Computed values

PET-MAD-S 1.6 (machine-learned potential) gives Ga3B3As4Sb2 [No. 156] ((0001) in-plane biaxial strain of -2.4%) a mean atomic volume of 18.9 Å^3/atom.
HSE06+D3(BJ) predicts that SnW3S7Te [P3m1] has a calculated E_g of 0.42 eV.
rev-vdW-DF2 gives SnTeS4 [No. 2] ((100) in-plane biaxial strain of +0.5%) a reciprocal of the direction-averaged inverse hole effective mass of 0.958 m0, an energy relative to the unstrained structure of 0.183 meV atom⁻¹ and an average of the two in-plane principal stresses (tension taken as positive) of 0.331 GPa.
MS2 gives Cd6S2SeTe3 [No. 8] ((001) in-plane biaxial strain of -2%) a mean atomic volume of 29.8 Å^3/atom.
TASK predicts that TaReTe4 [No. 51] has a reciprocal of the direction-averaged inverse hole effective mass of 0.879 m0 and a median of the energy distribution of optical transitions of 3.529 eV.
BEEF-vdW gives Ag3SbO4 [No. 15] (cell parameters taken from Ag3AsO4) a near-Fermi-level density of states (DOS, window half-width ≈ 0.4 eV) of 0.245 states/eV per atom.
In experiments on C4H10N12O8 (C2/c), the volume is 10.27 Å³/atom (296 K, diffraction). r2SCAN+D4 predicts that C4H10N12O8 [No. 15] has a mean atomic volume of 9.9 Å^3/atom.
PET-OMat-S (machine-learned potential) gives Hf2VMoN2 [No. 38] a formation energy per atom of -0.96 eV atom⁻¹.
PET-OMat-S (machine-learned potential) predicts that Hf2Mn4Al3 [No. 164] has a mean atomic volume of 14.2 Å^3/atom.
PBEsol gives CoCrRhSe4 [No. 8] (moments aligned ↑↑↓) a mean NN distance of 2.398 angstrom.
BEEF-vdW gives RuCo [No. 51] a magnetic moment of 0.48 μB/atom.
PBEsol gives VCrB2 [No. 38] a near-Fermi-level density of states (DOS, window half-width ≈ 0.2 eV) of 0.551 states/eV per atom and a mean Fermi velocity ⟨v_F⟩ of 3.484 10⁵ m/s.